Simulation summary

TaMo₆Cr (Cm, no. 8); HSE06 (remark: doubtful: it includes the strain energy of another functional's geometry); E_form 0.11 eV per atom
CuF2 (P42/mnm); PET-OMat-S (machine-learned potential) (remark: not the ground state); average volume per atom 11.6 A^3/atom [expt.: CuF2 (P21/c): volume 11.45 Å³/atom (diffraction)]
O'3-NaNiO2 (C2/m), +1.5% biaxial strain in the (001) plane, other dimensions held; r²SCAN; mean NN distance 2.018 angstrom; minimum distance from Na to its nearest neighbors 2.332 angstrom; d_max from Na to its first coordination shell 2.360 angstrom
orthorhombic-I zirconium oxide (Pbca, no. 61), -1.6% biaxial strain parallel to (001); PET-OMAD-S (machine-learned potential); strain-induced change in total energy 6.210 meV atom⁻¹; mean in-plane normal stress in the tension-positive convention -5.577 GPa
Yb₂PdPtSb₂ (P-4m2, no. 115); HSE06; electronic density of states near the Fermi level (within about 0.2 eV) 0.577 states/eV per atom
MgZn₂S₃ (P-3m1, no. 164); MACE-MPA-0 (machine-learned potential); average volume per atom 16.9 A^3/atom
CsIn₃ (I-4m2, no. 119), -0.5% uniaxial strain parallel to [001]; HSE06; length of lattice vector a 7.167 angstrom; lattice parameter c 16.86 angstrom; volumetric mass density 5.491 g/cm^3; mean NN distance 3.188 angstrom; minimum distance from Cs to its nearest neighbors 4.005 angstrom; d_max from Cs to its first coordination shell 4.654 angstrom [expt.: unstrained CsIn3 (I-4m2): a = 7.047, c = 16.803 Å (diffraction)]
Sc2Co3Fe (P63/mmc); SevenNet-l3i5 (machine-learned potential); incompressibility 119 GPa
HSbS₂ (C2/m, no. 12); SCAN+rVV10; strong-absorption edge at α = 10 × 10⁴ cm⁻¹ 2.460 eV; 589 nm reflectivity 31.16 %; refractive index n (λ = 589 nm) 3.498; absorption index k at 589 nm 0.304; refractive index n (λ = 193 nm) 1.264; absorption index k at 193 nm 1.638
Fe₂Co₇Pd₃ (Cm, no. 8); HSE06 (remark: doubtful: it includes the strain energy of another functional's geometry); E_form -0.12 eV per atom
BaMn₂O₈ (P-3m1, no. 164); LDA (remark: doubtful: it includes the strain energy of another functional's geometry); E_form -1.87 eV per atom
InSnO₃ (P-31m, no. 162); HSE06; calculated E_gap 2.20 eV